DFT results

At the PBE+D3(BJ) level, ReMo$_2$S$_5$Se in Cm, #8 shows a density of states within about 0.2 eV of the Fermi level of 0.447 states/eV per atom.
At the DFT-PBE level, an AlInScN$_3$(11$\bar{2}$0) slab in P3m1, #156 (6.3 Å thick) shows a mean distance to the nearest neighbour of 2.013 Å, a distance between the film's outermost nuclei of 4.989 Å and a shortest distance between two atoms of 1.866 Å.
According to PBE+D3(BJ), a neutral Mo interstitial ($\mathrm{Mo_{i}}$) in Mo$_3$TaS$_6$Se$_2$ in Pm, #6 (cell size N$_{atoms}$ = 24) (remark: doubtful: the cells may differ in a second way, such as a distortion that only some of them made, so their differences needn't come from the stated change) has a density of states within about 0.4 eV of the Fermi level of 0.241 states/eV per atom.
At the r2SCAN+rVV10 level, a sheet of HfZr2Se6 in P-31m (1 layer) (remark: doubtful: it includes the strain energy of another functional's geometry) shows an energy of formation of -1.49 eV/atom.
At the DFT-PBEsol level, a rutile MoO$_2$(100) slab (6.9 Å thick) (remark: doubtful) shows a largest spin moment on one atom of 0.505 μB.
According to EAM (force field), the (110) surface of Ti2CuAl in Pmmm (6.9 Å film) has a surface energy of 1.27 J/m2.
At the DFT-PBE level, a BaLi$_2$Si(100) slab in Pmmn, #59 (9.3 Å thick) shows a mean distance to the nearest neighbour of 2.783 Å, a distance between the film's outermost nuclei of 7.093 Å and a shortest distance between two atoms of 2.560 Å.
In the lab, HfO2 (phase not stated) shows an electron affinity of 2.5 eV. According to DFT-PBE, an anatase HfO$_2$(110) slab in I4$_1$/amd, #141 (5.7 Å thick) has an electron affinity of 2.91 eV.
According to PBE+D3(BJ), Sn substituting for Ga in CuGaSe2 in P3m1 (1 in 9) (remark: doubtful: it includes the strain energy of another functional's geometry) has a substitution energy of 0.59 eV.
Experiment gives bulk InSe (P63/mmc) a band gap of 1.34 eV (single crystal, 17 K, optical absorption edge). According to HSE06@PBE, an atomically thin sheet of β-InSe (1 ML) has a theoretical band gap of 2.32 eV.
At the PBE0@PBE level, a CuPt-type In$_{0.5}$Ga$_{0.5}$P(11$\bar{2}$0) slab (4.1 Å thick) shows an ionization energy of 6.31 eV.
At the DFT (r2SCAN) level, an Al$_2$NP(11$\bar{2}$0) slab in P3m1, #156 (5.2 Å thick) shows an electron affinity of 3.71 eV.
According to DFT-PBEsol, an atomically thin sheet of ordered Hf$_{0.5}$Ti$_{0.5}$SSe in P2/m, #10 (3-layer-thick film) has a work function of 5.52 eV.
At the DFT-PBEsol level, a thin (010)-oriented layer of NiPtGe$_2$ (thickness ≈ 11 Å, indices referred to the ordered cell, Al substituted for the outermost Ge) shows a theoretical band gap of 0.00 eV.
At the PET-OMat-S+D3(BJ) (machine-learned potential) level, a sheet of MoSeTe in P63mc (2 layers) shows a cleavage energy of 0.62 J/m2.
According to MS2, an atomically thin sheet of ordered PtPdSe$_2$Te$_{0.5}$S$_{1.5}$ (remark: doubtful) has an ionization energy of 5.63 eV.
According to DFT (r2SCAN), the neutral Pd vacancy ($\mathrm{V_{Pd}}$) in vacancy-ordered double perovskite PdCs$_2$I$_6$ (cell size N$_{atoms}$ = 36) (remark: doubtful: the moment doesn't fit the electron count, so bands are partly filled on this k-mesh) has a net spin moment of the cell of 2.497 μB and a largest spin moment on one atom of 0.191 μB.
In experiments on Al2ZnO4 (Fd-3m), the density is 4.6 g/cm³ (gahnite, cubic spinel, mineral, specific gravity) and a = 8.1 Å (H1_1 (spinel type), diffraction). According to DFT-PBEsol, Al$_2$ZnO$_4$ spinel in Fd$\bar{3}$m, #227 has a density of 4.587 g/cm³, a mean distance to the nearest neighbour of 1.923 Å, a lattice constant a of 8.098 Å and a mean distance from Zn to its 4 nearest neighbours of 1.949 Å.
According to PBE0@PBE, an atomically thin sheet of Sn$_2$ZrS$_3$Se$_3$ in Cm, #8 (1 ML) (remark: doubtful) has an ionization energy of 6.77 eV.
At the r2SCAN+SOC level, the neutral Sb vacancy ($\mathrm{V_{Sb}}$) (next to 3 Ga and 1 In) in GaIn$_2$Sb$_3$ in P3m1, #156 (24-site supercell, all Δμ = 0 relative to the elemental phases) (remark: doubtful: it includes the strain energy of another functional's geometry) shows a defect formation energy of 2.72 eV.
As measured, CrTe (P63/mmc) has an ordered moment of 2.45 μB (NiAs type, for Cr). According to DFT-PBE, NiAs-type CrTe in P6$_3$/mmc, #194 has a density of states within about 0.2 eV of the Fermi level of 0.558 states/eV per atom, a mean Fermi velocity of 3.750 10⁵ m/s, a spin polarisation near the Fermi level of 41.72 % and a largest spin moment on one atom of 3.361 μB.
According to DFT-PBE, ZnY$_2$Se$_4$ spinel has a longitudinal speed of sound in a polycrystal of 4.215 km/s, a transverse speed of sound in a polycrystal of 2.192 km/s and an elastic Debye temperature of 242.6 K.
According to DFT (LDA), a MgHg$_2$SeTe$_2$(100) slab in I$\bar{4}$m2, #119 (4.6 Å thick) has an electron affinity of 4.36 eV.
At the SevenNet-0+D3(BJ) (machine-learned potential) level, BiSbSe2Te in R3m shows an elastic constant C44 of 19.06 GPa and a Poisson's ratio (Hill average) of 0.350.
At the DFT-PBE level, ordered YTa$_{0.5}$Nb$_{0.5}$O$_4$ in P1, #1 shows a density of 6.574 g/cm³, a mean distance to the nearest neighbour of 2.031 Å, a lattice constant a of 5.219 Å, a lattice constant b of 5.221 Å, a lattice constant c of 5.427 Å and a mean distance from Nb to its 7 nearest neighbours of 2.087 Å.
Experimentally, Ag (Fm-3m) has a mean surface energy of 1.14 J/m². According to EAM (force field), the (110) surface of Ag in Fm-3m (8.5 Å film) has a surface energy of 0.76 J/m2.
In the lab, undoped In2S3 (β, I41/amd) shows a band gap of 2.1 eV (indirect). According to PBE0, Pb substituting for In in In2S3 in R-3c (1 in 12) has a theoretical widest gap near the Fermi level of 0.386 eV and a theoretical gap between filled and empty levels of 0.000 eV.
At the DFT (r2SCAN) level, a β-Ge$_3$N$_4$(0001) slab in P6$_3$/m, #176 (6.2 Å thick) shows an electron affinity of 5.00 eV.
According to DFT-PBEsol, ordered Ba$_{0.25}$Sr$_{0.75}$SnO$_2$ in P1, #1 (remark: doubtful) has a hole mass (harmonic mean over directions) of 0.801 m_e.
At the DFT (LDA) level, Sb substituting for Ge (site 1 of 2) in SnZrGe2Si2N8 in Pm (1 in 6) shows a theoretical widest gap near the Fermi level of 1.440 eV and a theoretical gap between filled and empty levels of 0.000 eV.
According to DFT (LDA), A15 Nb$_3$Ge (remark: doubtful) has a density of states within about 0.4 eV of the Fermi level of 1.021 states/eV per atom.
At the MACE-MPA-0+D3(BJ) (machine-learned potential) level, a neutral H vacancy in gamma-MgH2 in Pbcn (24-atom cell, H-rich) shows a defect formation energy of 1.22 eV.